formula, symmetry, system, functional, remark, ω_max(Γ) [1/cm], observed
beta-carborundum, -, at 7.5 GPa, PBE, without LO-TO splitting, 807, "SiC (3C (zinc blende), F-43m) at ambient pressure: highest zone-centre phonon = 797.5 cm⁻¹ (292 K, FTIR reflectance)"
ordered Si0.125Ge0.875, "P-43m, #215", ε_biax = -1% in the (110) plane, MACE-MPA-0 (machine-learned potential), without LO-TO splitting, 353, -